Computed values

We ran r²SCAN on SrMgYTaO6 (space group F-43m, no. 216) and found that its volume per atom is 12.2 A^3/atom. When RuCo2Ni2Al5 (space group R3m, no. 160) is calculated with GGA-PBEsol, the volume per atom is 11.9 A^3/atom. When Zr2PtS4Se2 (space group Cm, no. 8) is calculated with r²SCAN+D3(BJ), the volume per atom is 22.1 A^3/atom. We ran CHGNet 0.3.0 (machine-learned potential) on SrMnSn (space group P4/nmm, no. 129) and found that its volume per atom is 28.3 A^3/atom. In experiments on it, the volume is 28.01 Å³/atom (diffraction). When PdAu2 (space group C2/m, no. 12) (-3.6% uniaxial strain along [010]) is calculated with GGA-PBEsol, the volume per atom is 16.1 A^3/atom. When MoPt3Cu2 (space group P4/mmm) (+1% biaxial strain in the (001) plane) is calculated with r²SCAN-L, the volume per atom is 14.4 A^3/atom. We ran GGA-PBEsol on Na5LiSbAs (space group R3m) and found that its volume per atom is 25.8 A^3/atom. We ran HSE12 on Ba2MgSb2 (space group P-3m1, no. 164) and found that its volume per atom is 38.9 A^3/atom. When Cu4Zn2SnGeSe8 (space group C2) (at 1.5 GPa) is calculated with GGA-PBEsol, the volume per atom is 21.6 A^3/atom. When Pt5Rh2Al7 (space group Cmmm, no. 65) is calculated with r²SCAN, the volume per atom is 14.0 A^3/atom. When Nb6W5Ni (space group Immm) is calculated with SevenNet-0 (machine-learned potential), the volume per atom is 16.8 A^3/atom. We ran r²SCAN+SOC on Li3ScAs2 (space group P-3m1, no. 164) and found that its volume per atom is 16.0 A^3/atom. When Ti2NbCo6Ni3 (space group R3m, no. 160) (-0.5% biaxial strain in the (11-20) plane) is calculated with r²SCAN, the volume per atom is 11.4 A^3/atom. We ran HISS on CaRh3Ge2 (space group P6/mmm, no. 191) and found that its volume per atom is 16.8 A^3/atom. We ran r²SCAN on Ba2MgSeO6 (space group Fm-3m, no. 225) (+2.4% biaxial strain in the (001) plane) and found that its volume per atom is 13.0 A^3/atom. We ran GGA-PBEsol on Li2Al2SeS3 (space group P1, no. 1) (remark: doubtful: it relaxed to a cell whose proportions differ from the given one's by over 8%) and found that its volume per atom is 20.5 A^3/atom.